Crystal; Space group; Case; Theory; Remark; Result; lab value
MgTiGa6; P4/mmm; -; DFT (r2SCAN); -; cell volume per atom 16.3 Å³/atom; -
ordered In0.75Al0.25N; P-43m; (001) biaxial strain, ε = +1%; PBEsol on HSE06 bands + spin-orbit coupling; -; "isotropic average of the electron mobility at T = 300 K 1759 cm²/(V s); mean electron mobility in the plane of strain at 300 K 1757 cm²/(V s); μ_e at 300 K (⊥ strained plane) 1763 cm²/(V s); 300 K hole mobility μ_p, avg. over crystal directions 19.90 cm²/(V s); ⟨μ_h⟩ in the strained plane (300 K) 19.38 cm²/(V s); hole mobility μ_⊥ at 300 K (perpendicular to the strain plane) 20.94 cm²/(V s)"; In0.75Al0.25N (alloy, P63mc): electron mobility 2 cm²/(V s) (film, 8e+19 carriers per cm³, RF reactive magnetron sputtered near 300 °C)
ordered Ga0.5Al0.5N; R3m; (0001) biaxial strain, ε = -1%; DFT (PBEsol); without LO-TO splitting; highest-frequency Γ mode without LO–TO splitting 715 cm⁻¹; -
In7PAs4Sb2; R3m; -; PET-MAD-S 1.6 (machine-learned potential); -; "Voigt–Reuss–Hill shear modulus 23.73 GPa; E_Hill 61.85 GPa; stiffness matrix element C11 87.71 GPa; stiffness matrix element C12 36.50 GPa; stiffness matrix element C13 30.93 GPa; stiffness matrix element C33 99.36 GPa"; -
BaPd2Sn; R-3m; -; hybrid DFT (HSE06); -; "density of electronic states g(E) within roughly 0.2 eV on either side of the Fermi level 0.527 states/eV per atom; mean Fermi speed 6.446 10⁵ m/s"; -
β-GaSe; P63/mmc; -; DSH; -; theoretical bandgap 2.13 eV; band gap 2.0 eV
dizirconium carbide (Zr2C); P-3m1; -; PET-MAD-S 1.6 (machine-learned potential); -; lowest zone-centre optic mode frequency (negative when imaginary) 181.0 cm⁻¹; -
BeHgZn2S4; I-42m; -; DFT (PBEsol); -; average electron effective mass 0.20 m_0; -